CsCl-type LiHg (Pm-3m) by PBEsol (remark: doubtful) -> volume 17.6 Å³/atom; vs lab value: volume = 17.76 Å³/atom (diffraction)
CrVTi₄C₄ (C2/m, no. 12), (001) biaxial strain, ε = -3.6% by SevenNet-0 (machine-learned potential) -> energy relative to the unstrained cell 35.33 meV/atom, mean in-plane stress, positive in tension -13.83 GPa
Ag2FCl (P4/mmm) by PBEsol (remark: without LO-TO splitting) -> top optical phonon 262 cm-1
γ-CuBr (F-43m), +2% biaxial strain in the (001) plane by PBEsol -> density 5.416 g/cm³, mean distance to the nearest neighbour 2.428 Å, shortest distance from Br to its first shell of neighbours 2.428 Å, longest distance from Br to its first shell of neighbours 2.428 Å, strain normal to the (001) plane -3.162 %; vs lab value: unstrained CuBr (F-43m): density = 5.05 g/cm³
ordered W₀.₂₅Mo₀.₇₅O₃ (Pm, no. 6) by HSE06 -> computed smallest direct gap 3.587 eV
VMoS₂Se₂ (P3m1, no. 156) by LDA -> net moment 0.08 μB/atom
Pt3SSe5 (R3), -3% biaxial strain in the (0001) plane by PBE+D3(BJ) (remark: doubtful) -> density of states within about 0.2 eV of the Fermi level 0.178 states/eV per atom
CrFeBaF₇ (C2/c, no. 15) by PBE+U -> lattice constant a 9.604 Å, lattice constant b 9.637 Å, lattice constant c 7.547 Å, β of the conventional cell 124.8 °
demicheleite-(I) (BiSI), uniaxially strained by +1.5% along [010] by PBE0@PBE -> computed smallest direct gap 3.083 eV; vs lab value: unstrained BiSI (Pnma): smallest direct gap = 1.63 eV (room-temperature photoluminescence peak)
Mn₂Co₃S₂ (R3̄m, no. 166), (0001) biaxial strain, ε = -4.5% by PBEsol -> volume 11.8 Å³/atom
PtMoS₄ (P6̄m2, no. 187) by rVV10 -> energy of formation -0.39 eV/atom
Ga2Se3 (P6122), at 6 GPa by PBEsol -> mean electron mass 0.34 m_e
Ni₃Pt₃Fe₂ (P4mm, no. 99) by PBEsol -> net moment 1.14 μB/atom
CeScSi-type TiGdGe by PBEsol -> net moment 2.86 μB/atom; vs lab value: saturation moment per atom = 2.333 μB (polycrystal, 10 K, saturation magnetisation)
ZnSmSi (P4/nmm, no. 129), uniaxially strained by -4.5% along [100] by PBE -> computed band gap 0.00 eV
MgZn3O4 (Cc) by rigid-ion Morse (force field) -> volume 11.7 Å³/atom